Computed values

Formula; Symmetry; Case; Method; Remark; Result; experiment
Mg2ScPb; P4/mmm, No. 123; -; r²SCAN; -; lowest optical phonon at the zone centre (negative if imaginary) 122.2 cm⁻¹; -
Ca3In6BiSb2; C2/m, No. 12; -; PET-OMat-S (machine-learned potential); -; "transverse speed of sound in a polycrystal 1.482 km/s; elastic Debye temperature 162.9 K"; -
ordered MgS0.8Te0.2; R3m, No. 160; -; PBEsol+D3(BJ); -; formation energy -1.3 eV per atom; -
CaC2; P42/mnm, No. 136; -; LC-ωPBE; -; calculated band gap 8.5 eV; -
Zr2ReRh; P4/mmm; -; HSE; -; "elastic constant C33 340.2 GPa; elastic constant C44 66.08 GPa; Poisson's ratio (Hill average) 0.313; longitudinal speed of sound in a polycrystal 5.212 km/s; transverse speed of sound in a polycrystal 2.717 km/s; elastic Debye temperature 348.1 K"; -
MgWO4; I41/a, No. 88; -; DFT-LDA; -; highest zone-centre vibration of the computed cell 893.6 cm⁻¹; -
Sn5C3Ge2; I-4m2, No. 119; -; HSE; -; calculated band gap 0.0 eV; -
YRh2AlGa; Fmm2, No. 42; -; PET-MAD-S 1.6 (machine-learned potential); -; volume 18 Å³ per atom; -
cubic AlSb; -; -; optB88-vdW; -; volume 30 Å³ per atom; volume = 28.86 Å³/atom (diffraction)
V2AuC; R-3m; -; r²SCAN; -; volume 12 Å³ per atom; -
Sc2TiSnO7; Cm; -; RS-DDH; -; calculated band gap 6.7 eV; -
MoRuGe; P-6m2; -; r²SCAN; -; "density 10.30 g/cm³; mean distance to the nearest neighbour 2.563 Å; lattice constant a 4.229 Å; lattice constant c 2.806 Å; mean distance from the Mo site to its 14 nearest neighbours 2.815 Å"; -
NaMgAs; R-3m, No. 166; -; r²SCAN; -; calculated band gap 1.7 eV; -
TiTaNb2Mo4; R-3m; -; HSE; -; density of states within about 0.2 eV of the Fermi level 0.797 states/eV per atom; -
ordered Zr0.5Ti1.5N2O; Amm2, No. 38; -; r2SCAN+D3(BJ)-ATM; -; "mean electronic relative permittivity 7.130; long-wavelength refractive index (mean over directions) 2.670"; -
LuTaN2O; Pmc21, No. 26; -; r2SCAN+rVV10; -; volume 12 Å³ per atom; -
V2W; I4/mmm, No. 139; -; PET-OMat-S (machine-learned potential); without LO-TO splitting; highest zone-center phonon frequency 265 cm⁻¹; -
LaNiO4; P-1, No. 2; -; HISS; -; largest spin moment on one atom 0.906 μB; -
Hf2CuRh; P4/mmm, No. 123; -; WC; -; "density of states within about 0.2 eV of the Fermi level 0.981 states/eV per atom; mean Fermi velocity 3.478 10⁵ m/s"; -
AsSBr; P21/m, No. 11; -; AFQMC; -; cohesive energy 2.745 eV/atom; -
α-CF4; -; -; rVV10; -; volume 13 Å³ per atom; volume = 13.32 Å³/atom (diffraction)
Sb2GaP3; R3, No. 146; -; GGA-PBEsol; -; formation energy 0.2 eV per atom; -
LaRh2NiB; P4/mmm, No. 123; -; PBEsol+DMFT; -; "largest lasting moment of a d shell in the paramagnet 0.038 μB; largest instantaneous moment of a d shell 1.205 μB; mass enhancement of the quasiparticles 1.124"; -
ordered Mg0.5Hg0.5S; R-3m, No. 166; -; GGA-PBEsol; doubtful; mean electron effective mass 0.27 electron masses; -
SnSi4C5; Imm2; -; vdW-DF3-opt1; doubtful: it includes the strain energy of another functional's geometry; formation energy 0.0 eV per atom; -
ordered Hg0.25Zn0.75Te; Amm2, No. 38; -; HSE; -; "lattice constant a 4.422 Å; lattice constant b 8.843 Å; lattice constant c 12.49 Å; density 6.166 g/cm³; mean distance to the nearest neighbour 2.683 Å"; -
Ti6PdSn; Pm-3, No. 200; -; PET-MAD-S 1.6 (machine-learned potential); -; lowest optical phonon at the zone centre (negative if imaginary) 117.1 cm⁻¹; -
Sc5AlN6; Pmmm; -; r²SCAN; -; calculated band gap 0.5 eV; -
Sr2LaHfO6; C2/m; -; GGA-PBEsol; -; formation energy -3.0 eV per atom; -
ScZnRhO4; Imma, No. 74; (100) plane strained biaxially by +1.5%; MACE-MPA-0 (machine-learned potential); -; volume 12 Å³ per atom; -
MgCu2In; P4/mmm; -; r²SCAN; -; "density of states within about 0.2 eV of the Fermi level 0.256 states/eV per atom; mean Fermi velocity 10.77 10⁵ m/s; Drude plasma energy (mean over directions) 7.865 eV; Drude plasma energy (in the basal plane) 7.496 eV; Drude plasma energy (along c) 8.556 eV; resistivity times mean free path, ρλ (mean over directions) 10.16 10⁻¹⁶ Ω m²"; -
GaAl5N6; P3m1, No. 156; -; GLLB-SC; -; calculated band gap 5.2 eV; -